We ran MACE-MPA-0 (machine-learned potential) on N substituting for S in rock-salt ScS in Fm-3m (1 in 16) and found that its substitution energy is 0.29 eV. We ran r²SCAN on a (110) film of SnPbS2 (about 12 Å thick ({100} on the underlying cubic axes), with Mg for the outermost Pb) and found that its ionization energy is 4.32 eV. When rock-salt NaF in Fm-3m is calculated with rev-vdW-DF2, the longitudinal speed of sound in a polycrystal is 5.542 km/s, the transverse speed of sound in a polycrystal is 3.408 km/s and the elastic Debye temperature is 481.8 K. When NaF (Fm-3m) is measured, the longitudinal speed of sound is 5.663 km/s (NaCl structure, polycrystal, derived from elastic constants and density, VRH average), the transverse speed of sound is 3.33 km/s (isotropic speed) and the Debye temperature is 492 K (NaCl structure, from elastic constants, near 0 K). We ran DFT-LDA on an ordered Mg₀.₅Zn₀.₅O(112̄0) slab in P3m1 (9.8 Å thick) and found that its electron affinity is 4.05 eV. When substitutional In on the Sn site (In_Sn) in HfS₄Sn in P3̄m1 (1/4 substitution) is calculated with PBE+D3(BJ) (remark: doubtful: the moment doesn't fit the electron count, so bands are partly filled on this k-mesh), the computed widest gap near the Fermi level is 0.762 eV and the computed gap between filled and empty levels is 0.000 eV. When a P₂SSi₂(0 1 0) slab in Cmc2₁ (6.3 Å thick) is calculated with GGA-PBE, the electron affinity is 4.04 eV. When the (110) surface of zinc-blende GaN in F-43m (11.3 Å film) is calculated with HSE06@PBE, the computed smallest direct gap is 2.615 eV. Experimentally, bulk GaN (cubic, F-43m) has a band gap of 3.23 eV (300 K). When ordered Ga₀.₄Al₀.₆As₀.₈Sb₀.₂ in R3m is calculated with PET-MAD-S 1.6 (machine-learned potential), the elastic constant C44 is 34.54 GPa.